LDA (VWN) predicts that ZrSiTe (#129) (biaxially strained by +1% in the (100) plane, cell otherwise fixed) has a computed E_g of 0.0 eV.

DFT-LDA predicts that TlGaF4 (I-4m2) has a C33 of 38.90 GPa, a C44 of 15.93 GPa and a m_h* (harmonic average over directions) of 1.033 mₑ.

DFT (PBE) gives Al₂NP (#156) a D_calc of 2.694 g/cm³, a mean nearest-neighbour distance of 2.036 Å, a lattice parameter a of 3.486 Å, a lattice parameter c of 5.796 Å and an average distance from the Al site to its first coordination shell of 2.030 Å.

rSCAN gives CsPbI₃ (#38) a computed smallest valence-to-conduction band gap at the same k-point of 1.688 eV.

DFT (PBEsol) gives K₃NaTe₂O₆ (#147) an E_f of -1.5 eV/atom.

vdW-DF-C09 gives YSc₄AlN₆ (#99) (-1% equibiaxial strain in (001)) (remark: doubtful: the average over energy may be far from the value at the Fermi level itself, and can even change the other way) a D(E) averaged from about 0.4 eV below to about 0.4 eV above E_F of 0.035 states/eV per atom.

GFN1-xTB (tight binding) predicts that InGa₅As₆ (#156) (-2% axial strain in the [0001] direction) has a min. optical phonon freq. at Γ (imag. as negative) of 19.76 cm⁻¹.

DFT (PBE) gives NiMn₂Se₄ (#227) (-1.5% axial strain in the [001] direction) (remark: doubtful) a D_calc of 5.958 g/cm³, a mean nearest-neighbour distance of 2.368 Å, a minimum first-shell coordination distance d_min of Mn of 2.502 Å, a first-shell Mn bond distance (max.) of 2.519 Å and an average lateral strain of 0.430 %.

PBE+D3(BJ) predicts that Ga₂AlSb₃ (#44) (at p = 6 GPa) has a cell volume per atom of 27 Å^3/atom.

DFT (PBEsol) gives SnC₃O₈ (#5) a cell volume per atom of 9 Å^3/atom.

PET-OMat-S+D3(BJ) (machine-learned potential) predicts that low quartz (SiO₂) (+0.8% equibiaxial strain in (0001)) has a cell volume per atom of 13 Å^3/atom. In the lab, unstrained SiO2 (P3121) shows a volume of 12.58 Å³/atom (diffraction).

DFT (PBEsol) predicts that YInAl₂O₆ (#8) has an E_f of -2.8 eV/atom.